compound; symmetry; system; method; remark; result; measured
ZrCl; -; sheet, +0.8% biaxial strain in its plane; r²SCAN; -; lowest optical phonon at the zone centre (negative if imaginary) 93.62 cm⁻¹; -
trigonal InAl2N3; P3m1; -3% uniaxial strain along [1-100], other dimensions held; PBEsol+D3; -; theoretical band gap 0.54 eV; -
monoclinic Pd2Co6GeSi7; Pm; -; PET-OMat-S (machine-learned potential); -; "shear modulus (Hill average) 75.45 GPa; Young's modulus (Hill average) 197.4 GPa; Poisson's ratio (Hill average) 0.308; longitudinal speed of sound in a polycrystal 6.329 km/s; transverse speed of sound in a polycrystal 3.332 km/s; elastic Debye temperature 474.7 K"; -
MgO; -; +2.4% biaxial strain in the (001) plane; GW (G₀W₀@PBEsol); -; theoretical band gap 6.49 eV; unstrained MgO (magnesia, Fm-3m): band gap 7.8 eV
w-BN; P63mc; -; GGA-PBEsol; -; volume 5.9 Å³/atom; BN (F-43m): volume 5.91 Å³/atom (diffraction)
tetragonal CaZnSn2; P4/mmm; -; GGA-PBE; -; formation energy -0.31 eV/atom; -
Y2PF3; Cmmm; at 2 GPa; GLLB-SC; -; electron effective mass 1.03 m_e; -
orthorhombic ordered Ga0.5Al0.5Sb; Pmn21; -; r²SCAN; -; volume 29.2 Å³/atom; -
hexagonal CaCdGeP2; P63mc; -2% uniaxial strain along [11-20]; HSE; -; theoretical smallest direct gap 0.378 eV; -
double perovskite Cs2KScCl6; -; -; GGA-PBEsol; -; volume 31.6 Å³/atom; -
rhombohedral Ti2Pt2AlP; R3m; -; PET-OMat-S (machine-learned potential); -; elastic constant C44 43.98 GPa; -
monoclinic Fe3PdNi2; C2/m; -1% biaxial strain in the (001) plane; WC; -; magnetic moment 1.60 μB/atom; -
Ga3AlP2As2; Amm2; +1.2% uniaxial strain along [010]; GFN1-xTB (tight binding); -; "energy relative to the unstrained cell 0.871 meV/atom; uniaxial stress, positive in tension 1.035 GPa"; -
SnSi3Ge4; P3m1; -; PET-OMat-S (machine-learned potential); -; volume 23.8 Å³/atom; -
K3ClBr2; P-6m2; -; GGA-PBEsol; -; "density 2.571 g/cm³; mean distance to the nearest neighbour 3.216 Å; lattice constant a 4.429 Å; lattice constant c 11.88 Å; mean distance from the K site to its 6 nearest neighbours 3.235 Å"; -
cubic BaTiO3; -; -; GGA-PBEsol; -; "density 6.148 g/cm³; mean distance to the nearest neighbour 2.154 Å; lattice constant a 3.979 Å; mean distance from the Ba site to its 12 nearest neighbours 2.813 Å"; density 6.02 g/cm³ (cubic), a = 4 Å (cubic perovskite)
alpha-LiAlO2; -; +2.4% uniaxial strain along [1-100], other dimensions held; vdW-DF-C09; without LO-TO splitting; highest zone-center phonon 709 cm-1; -
trigonal MoReP2; P-3m1; -; SevenNet-l3i5 (machine-learned potential); -; formation energy -0.42 eV/atom; -
TaS; Pnma; -; GGA-PBE; -; formation energy -0.69 eV/atom; -
TiFeI6; R3; -; rVV10; without LO-TO splitting; highest zone-center phonon 197 cm-1; -
MoSSe; -; isolated sheet; r²SCAN; doubtful; ionization potential 6.17 eV; -
monoclinic ordered Sb2S1.5Se1.5; Pm; +1% uniaxial strain along [010]; PBE+D3(BJ); -; electron effective mass 0.46 m_e; -
GeSi2O6; C2; -1% biaxial strain in the (001) plane; GGA-PBE; -; theoretical band gap 4.60 eV; -
C11b WSi2; -; -1% uniaxial strain along [100]; rev-vdW-DF2; without LO-TO splitting; highest zone-center phonon 441 cm-1; WSi2 (I4/mmm): highest zone-centre phonon 450 cm⁻¹ (film, Raman scattering)